r²SCAN run on H6Cu3NiO6Cl2 in R-3m finished: largest local spin magnetic moment μ_spin = 1.699 μB
GGA-PBEsol run on tetragonal RbMg4Sb3 in P4/mmm, #123, neutral Sb monovacancy (4-fold site), supercell of 32 atoms finished: largest local spin magnetic moment μ_spin = 0.068 μB
PBEsol+SOC run on orthorhombic UPt in Cmcm, #63 (remark: doubtful: this method may have relaxed the cell to another structure than the given one) finished: largest local spin magnetic moment μ_spin = 0.404 μB
PBEsol+U run on orthorhombic perovskite sodium uranate(V) finished: largest local spin magnetic moment μ_spin = 0.859 μB; vs observed: ordered moment = 0.2 μB (for U, roughly, at a low temperature, by neutron diffraction, on a powder)
vdW-DF run on Ba2VO4 in Fmmm (remark: doubtful: the result may owe much to the strain of another method's geometry) finished: largest local spin magnetic moment μ_spin = 0.889 μB
HSE run on Li2ReBr6 in P-31m, sheet, 1 layer (remark: not the ground state) finished: largest local spin magnetic moment μ_spin = 2.289 μB
GGA-PBEsol run on β-silicon nitride in P63/m, #176, Nb at the Si position, 1 of 18 replaced (remark: doubtful: differences from other cells or methods may come from unequal k-meshes, smearings or other settings) finished: largest local spin magnetic moment μ_spin = 0.409 μB
HSE run on rhombohedral MgCoO3 in R-3, #148, (0001) facet, thickness t = 18.0 Å finished: largest local spin magnetic moment μ_spin = 1.752 μB
HSE run on monoclinic BaCuCrTe3 in P21/m, #11, (010) facet, thickness t = 10.5 Å finished: largest local spin magnetic moment μ_spin = 3.528 μB
OFR2 run on rhombohedral MnB2SnO6 in R-3, #148 finished: largest local spin magnetic moment μ_spin = 4.538 μB
r²SCAN run on monoclinic Mn2FeNi2 in C2/m, #12 finished: largest local spin magnetic moment μ_spin = 2.775 μB
HSE run on tetragonal UCuPO in P4/nmm, #129, (100) facet, thickness t = 7.4 Å finished: largest local spin magnetic moment μ_spin = 1.715 μB
r²SCAN run on GdAlO3 perovskite in Pnma finished: largest local spin magnetic moment μ_spin = 6.865 μB; vs observed: ordered moment = 6.1 μB (for Gd, below 0.83 of the Néel temperature, neutron diffraction)
mBEEF run on trigonal BaRuTeO6 in P312, #149 finished: largest local spin magnetic moment μ_spin = 1.512 μB
r²SCAN run on MgCu2SiS4 in Pmn21, Mo substituting for Si, 1 in 4 (remark: doubtful: two programs disagree under PBEsol) finished: largest local spin magnetic moment μ_spin = 1.283 μB
SCAN+rVV10 run on double perovskite Sm2MnNiO6 finished: largest local spin magnetic moment μ_spin = 4.950 μB
r2SCAN+rVV10 run on trigonal KGeVCl6 in P312, #149 finished: largest local spin magnetic moment μ_spin = 2.085 μB
r2SCAN+D4 run on monoclinic CuF3 (copper(III) fluoride) in C2/m, #12, 2D sheet, layer count 2 finished: largest local spin magnetic moment μ_spin = 1.204 μB
HISS run on rhombohedral LiSc2NbO6 in R3, #146, Ti at the Nb position, 1 of 4 replaced (remark: doubtful: differences from other cells or methods may come from unequal k-meshes, smearings or other settings) finished: largest local spin magnetic moment μ_spin = 0.338 μB
BLYP+U run on trigonal BaFeO6I in P312, #149 (remark: not the ground state) finished: largest local spin magnetic moment μ_spin = 4.310 μB
HISS run on tetragonal GdTe2 (gadolinium ditelluride) in P4/nmm, #129, (100) facet, thickness t = 8.8 Å finished: largest local spin magnetic moment μ_spin = 7.079 μB
SCAN+rVV10 run on orthorhombic YVO3 finished: largest local spin magnetic moment μ_spin = 1.825 μB; vs observed: ordered moment = 1.72 μB (low-temperature perovskite phase (below 75 K), single crystal, for V, neutron diffraction magnetic refinement)
HSE run on delafossite silver indium oxide in R-3m, #166, Rh at the Ag position, 1 of 7 replaced (remark: doubtful: differences from other cells or methods may come from unequal k-meshes, smearings or other settings) finished: largest local spin magnetic moment μ_spin = 1.493 μB
r²SCAN run on Ag2ZnSnS3Te in P1, Cl substituting for Te, 1 in 5 finished: largest local spin magnetic moment μ_spin = 0.150 μB
HSE run on tetragonal BaLaFeO4 in I4mm, #107, (100) facet, thickness t = 5.6 Å finished: largest local spin magnetic moment μ_spin = 4.085 μB
v2-sregTM run on rhombohedral NdAlH6 in R-3m, #166, (11-20) facet, thickness t = 15.7 Å finished: largest local spin magnetic moment μ_spin = 2.775 μB
MVS run on CsCrTe2 in R3m finished: largest local spin magnetic moment μ_spin = 3.551 μB
HISS run on orthorhombic MnNiS4 in Imma, #74, N at the S position (next to 2 Mn and 1 Ni), doped with 12.5% nitrogen (remark: not the ground state; doubtful: the result may have an error that comes from the set-up or the analysis) finished: largest local spin magnetic moment μ_spin = 3.254 μB
r2SCAN+rVV10 run on Cs2VF4 in I4/mmm, S substituting for F (next to 1 V), 1 in 20 (remark: not the ground state; doubtful: the run may have ended in a false, metastable or unconverged electronic or spin state) finished: largest local spin magnetic moment μ_spin = 2.311 μB
r²SCAN run on triclinic Ba2MnAs2O8 in P-1, #2 finished: largest local spin magnetic moment μ_spin = 4.303 μB
HSE12 run on clinopyroxene SrCoGe2O6, (001) facet, thickness t = 5.3 Å (remark: doubtful: the result may have an error that comes from the set-up or the analysis) finished: largest local spin magnetic moment μ_spin = 2.674 μB
r²SCAN run on monoclinic HCuTlSO5 in P21/m, #11 finished: largest local spin magnetic moment μ_spin = 0.698 μB